{"formula": "Pt2Mn", "sg": "Immm", "xc": "PBEsol", "remark": "not the ground state", "Poisson's ratio (Hill average)": 0.342, "longitudinal speed of sound in a polycrystal [km/s]": 4.252, "transverse speed of sound in a polycrystal [km/s]": 2.085, "elastic Debye temperature [K]": 287.3}
{"formula": "PtZrSSe3", "sg": "Pm", "xc": "GFN1-xTB (tight binding)", "remark": "doubtful: it relaxed to a cell whose proportions differ from the given one's by over 8%", "lowest optical phonon at the zone centre (negative if imaginary) [cm⁻¹]": 43.50}
{"formula": "CaSr3S4", "sg": "P4/mmm", "xc": "LDA", "lowest optical phonon at the zone centre (negative if imaginary) [cm⁻¹]": 63.41}
{"formula": "NiPdGe", "sg": "P4/nmm", "case": "ε_[110] = +1.5%, uniaxial", "xc": "LDA", "volume [Å³ per atom]": 13.1}
{"formula": "Ti5Cu", "sg": "P4/mmm", "xc": "PBEsol", "resistivity times mean free path, ρλ (in the basal plane) [10⁻¹⁶ Ω m²]": 9.189, "resistivity times mean free path, ρλ (along c) [10⁻¹⁶ Ω m²]": 18.35, "Poisson's ratio (Hill average)": 0.325, "longitudinal speed of sound in a polycrystal [km/s]": 5.935, "transverse speed of sound in a polycrystal [km/s]": 3.021, "elastic Debye temperature [K]": 402.3}
{"formula": "Ga2O3 (gallium oxide)", "sg": "Pbcn", "case": "biaxial ε∥ = +2%, (100) plane", "xc": "DD-r2SCANH", "calculated smallest direct gap [eV]": 5.132, "experimental value": "unstrained Ga2O3 (β, monoclinic, C2/m): smallest direct gap = 4.76 eV"}
{"formula": "MgAg2SnSSe3", "sg": "Cm", "xc": "r²SCAN", "mean electron effective mass [electron masses]": 0.13}
{"formula": "ZnPb2Se3", "sg": "Cc", "xc": "PBEsol", "hole mass (harmonic mean over directions) [m_e]": 0.444}
{"formula": "LaTeF", "sg": "P4/nmm", "xc": "SOGGA", "lowest optical phonon at the zone centre (negative if imaginary) [cm⁻¹]": 73.77}
{"formula": "Sc3WRu4", "sg": "P4/mmm", "xc": "HSE12", "calculated band gap [eV]": 0.00}
{"formula": "SnTi2", "sg": "P63/mmc", "case": "P = 8 GPa", "xc": "vdW-DF3-opt2", "volume [Å³ per atom]": 17.0, "experimental value": "SnTi2 (P63/mmc) at ambient pressure: volume = 17.81 Å³/atom (diffraction)"}
{"formula": "GaTi5", "sg": "Cmmm", "xc": "r²SCAN", "lowest optical phonon at the zone centre (negative if imaginary) [cm⁻¹]": 166.3}
{"formula": "NbHf2C2N", "sg": "I4mm", "xc": "PBEsol", "calculated band gap [eV]": 0.00}
{"formula": "PbSi4C", "sg": "Imm2", "xc": "r²SCAN", "lattice constant b [Å]": 3.889, "density [g/cm³]": 4.766, "mean distance to the nearest neighbour [Å]": 2.206}
{"formula": "NiMn2Cr", "sg": "P4/mmm", "case": "ε_[100] = -0.75%, uniaxial", "xc": "LAK", "calculated band gap [eV]": 0.00}
{"formula": "vacancy-ordered double perovskite rubidium hexachlorostannate", "case": "ε_[001] = -1%, uniaxial", "xc": "PBEsol", "remark": "without LO-TO splitting", "highest zone-center phonon frequency [cm⁻¹]": 303, "experimental value": "unstrained Rb2SnCl6 (Fm-3m): highest zone-centre phonon = 318.2 cm⁻¹ (single crystal, 295 K, Raman)"}
{"formula": "Ga6AuLa", "sg": "P4/mmm", "case": "P = 5 GPa", "xc": "r²SCAN", "change in volume [%]": -5.141}
{"formula": "stannite-type ZnCu2SiTe4", "xc": "BLYP+D3(BJ)-ATM", "calculated smallest direct gap [eV]": 0.246, "experimental value": "band gap = 1.47 eV (stannite, 300 K, direct)"}
{"formula": "CoB", "sg": "Cmcm", "case": "+1.12% shear strain between [010] and [100]", "xc": "MACE-MPA-0 (machine-learned potential)", "energy relative to the unstrained cell [meV/atom]": 0.488, "shear stress [GPa]": 1.784}
{"formula": "BaRbSb", "sg": "F-43m", "xc": "PET-OMAD-S (machine-learned potential)", "formation energy [eV per atom]": -0.70}
{"formula": "ZnCdO2", "sg": "I41/amd", "xc": "PBEsol", "elastic constant C33 [GPa]": 261.5, "elastic constant C44 [GPa]": 56.66, "Poisson's ratio (Hill average)": 0.348, "longitudinal speed of sound in a polycrystal [km/s]": 5.537, "transverse speed of sound in a polycrystal [km/s]": 2.672, "elastic Debye temperature [K]": 396.4}
{"formula": "Sr4SiGeO8", "sg": "F222", "xc": "rigid-ion Morse (force field)", "volume [Å³ per atom]": 16.2}
{"formula": "ZrHfS3Se", "sg": "Pm", "xc": "rVV10", "volume [Å³ per atom]": 23.7}
{"formula": "W2Ca3P6", "sg": "I4/mmm", "xc": "AM05", "density of states within about 0.4 eV of the Fermi level [states/eV per atom]": 0.510}